Task: estimate the DFT (r2SCAN) result for a Zn_Si center (site 4 of 4) in NbSi8W3 in #123 (1/32 substitution).
Answer: ΔE_sub 1.2 eV

Task: estimate the DFT (LDA) result for the cadmium diarsenide (001) surface in #14 (thickness t = 8.2 Å).
Answer: calculated direct gap Eg,dir 0.407 eV

Q: What does hybrid DFT (HSE06) give for CsKLi2Se4Ti in #3?
A: The median optical transition energy is 6.603 eV and the K2Li2TiSe4–Cs2Li2TiSe4 mixing energy (C222 endmembers as reference) is 1.915 meV/atom.

Task: estimate the hybrid DFT (HSE06) result for a V_Zn^{0} center (next to 6 Hf, 1 In and 4 Zn) in Hf2InZn3 in #69 (36-atom cell, μi = μi(pure element)) (remark: doubtful: it includes the strain energy of another functional's geometry).
Answer: defect formation energy 1.9 eV

Q: What does DFT (r2SCAN) give for a Li_Ti center in CaO4Ti2 in #63 (1/12 substitution) (remark: doubtful)?
A: The ΔE_sub is -0.1 eV.

Task: estimate the DFT-PBEsol result for a Ca_Mg center in Co2MgP2 in #139 (1/5 substitution).
Answer: mean density of states in a window of roughly ±0.4 eV centred on EF 0.609 states/eV per atom

Task: estimate the DFT-PBEsol result for Hg substituting for Cd in BeCd2O3 in Cmc21 (1 in 16).
Answer: ΔE_sub 1.6 eV

Task: estimate the DFT (r2SCAN) result for AgCuNiSn in #166.
Answer: ΔEf 0.1 eV/atom

Q: What does hybrid DFT (HSE06) give for the Co3Fe5 (100) surface in #139 (thickness t = 9.9 Å)?
A: The total magnetic moment per atom is 2.5 Bohr magnetons per atom.

Task: estimate the MACE-MPA-0 (machine-learned potential) result for a Ga_Pt center in CoGe4Pt in #166 (1/4 substitution).
Answer: ΔE_sub 1.6 eV

Q: What does SOGGA give for Ag2Au3In2 in #12 (remark: doubtful: it includes the strain energy of another functional's geometry)?
A: The ΔEf is -0.1 eV/atom.

Q: What does hybrid DFT (HSE06) give for a Si_Al center (6-fold site) in Al3Cu2 in #164 (1/18 substitution)?
A: The ΔE_sub is 1.1 eV.

Task: estimate the DFT (r2SCAN) result for the Cu2Si2Yb (100) surface in #139 (thickness t = 7.8 Å) (remark: doubtful).
Answer: surface energy γ 1.6 J/m2

Task: estimate the PET-OMAD-S (machine-learned potential) result for SrAu4ZnIn in I-4m2.
Answer: ΔEf -0.4 eV/atom

Task: estimate the DFT-PBEsol result for double perovskite cesium sodium lanthanum chloride.
Answer: ΔEf -2.2 eV/atom
Experimentally, it has a formation enthalpy of -2391 kJ/mol (ideal cryolite (elpasolite), cubic, single crystal, 298 K, solution calorimetry with thermochemical cycle).

Task: estimate the optB88-vdW result for Pt2SrZn4 in #136.
Answer: mean density of states in a window of roughly ±0.4 eV centred on EF 0.289 states/eV per atom

Task: estimate the hybrid DFT (HSE06) result for the CoNi3 (100) surface in #44 (thickness t = 7.3 Å) (remark: doubtful: it includes the strain energy of another functional's geometry).
Answer: surface energy γ 1.5 J/m2

Q: What does SevenNet-l3i5 (machine-learned potential) give for the (101) surface of MoFe2Pt3 in P4/mmm (10.5 Å film)?
A: The surface energy γ is 2.0 J/m2.

Q: What does DFT (r2SCAN) give for the CoCuPdSn (11-20) surface in #156 (thickness t = 5.8 Å)?
A: The electron work function is 4.4 eV.

Q: What does hybrid DFT (HSE06) give for the Al4As5Ga (100) surface in #119 (thickness t = 4.0 Å)?
A: The surface energy γ is 0.6 J/m2.

Q: What does DFT (r2SCAN) give for an Au_Pd^{0} center in Au5MgPd2 in #55 (cell size N_atoms = 32)?
A: The mean outward displacement of first-shell atoms from the defect site is 0.023 angstrom and the maximum change in position of a host atom is 0.042 angstrom.

Task: estimate the DFT-PBEsol result for CoSn2 in I4/mcm.
Answer: V/N 18 A^3/atom
Measurements on it find a volume of 18.42 Å³/atom (diffraction).

Task: estimate the mBEEF result for Pt5SbZr in #123.
Answer: mean density of states in a window of roughly ±0.4 eV centred on EF 0.423 states/eV per atom

Task: estimate the hybrid DFT (HSE06) result for AsBe2P3Si2 in #6.
Answer: calculated VBM–CBM gap 0.6 eV

Q: What does DFT-PBEsol give for the Co3Mn4Ni (110) surface in #123 (thickness t = 10.0 Å)?
A: The electron work function is 4.8 eV.

Q: What does CAM-B3LYP give for ScAlGa2Nb4O16 in P1 (remark: doubtful: it includes the strain energy of another functional's geometry)?
A: The ScGaNb2O8–AlGaNb2O8 mixing energy (P-1 endmembers as reference) is 6.282 meV/atom.

Task: estimate the HSEsol result for the (11-20) surface of CuAlSe2 in R3m (7.9 Å film) (remark: doubtful: this k-mesh is coarse for a metal).
Answer: ionization potential 6.0 eV

Q: What does hybrid DFT (HSE06) give for the (100) surface of FeIr2Rh in I4/mmm (5.7 Å film)?
A: The calculated VBM–CBM gap is 0.0 eV.

Q: What does DFT (r2SCAN) give for a Li_Co center (site 1 of 2) in Cl2Co3O10Se4 in #12 (1/6 substitution)?
A: The unit-cell parameter a is 7.302 angstrom, the unit cell dimension b is 13.89 angstrom, the c lattice constant is 5.804 angstrom, the mean dopant-site bond length (CN = 4) is 2.150 angstrom and the lattice volume change on a per-atom basis is -0.233 %.

Q: What does DFT-PBEsol give for a Mn_In center in wurtzite indium nitride in #186 (1/18 substitution) (remark: doubtful: the moment doesn't fit the electron count, so bands are partly filled on this k-mesh)?
A: The total magnetization of the cell is 3.482 μ_B and the largest single-site spin moment (m_max) is 2.757 μ_B.

Q: What does hybrid DFT (HSE06) give for the Ru2Y (10-10) surface in #194 (thickness t = 9.0 Å)?
A: The electron work function is 3.0 eV.

Q: What does hybrid DFT (HSE06) give for the Cu2Se3Te (010) surface in #9 (thickness t = 11.4 Å)?
A: The ionization potential is 5.2 eV.